Computed values

- SnGe6Si (R3m), (11-20) biaxial strain, ε = -1%: GFN1-xTB (tight binding) volume 24.8 Å³/atom
- ruthenium cobalt silicide (RuCoSi2) (P4/mmm), P = 12 GPa: DFT-PBEsol volume 10.9 Å³/atom
- Ta2NbPS10 (Pmm2), P = 1.5 GPa: DFT (LDA) (remark: doubtful: the cells may differ in a second way, such as a distortion that only some of them made, so their differences needn't come from the stated change) volume 20.4 Å³/atom
- rubidium lithium telluride (RbLiTe2) (P63/mmc), P = 1.5 GPa: DFT-PBE volume 35.6 Å³/atom
- Sn2Ge3Si7 (Cm), uniaxial [001] strain of +3%: DFT-r2SCAN volume 23.3 Å³/atom
- W2S3Se (Cm), (100) biaxial strain, ε = -2%: PET-OMAD-S+D3(BJ) (machine-learned potential) volume 16.5 Å³/atom
- BN (P-6m2), uniaxial [11-20] strain of -0.5%: DFT (LDA) volume 8.4 Å³/atom; vs experimental value: unstrained BN (F-43m): volume 5.91 Å³/atom (diffraction)
- Al4As3Bi (P3m1): GFN1-xTB (tight binding) volume 25.2 Å³/atom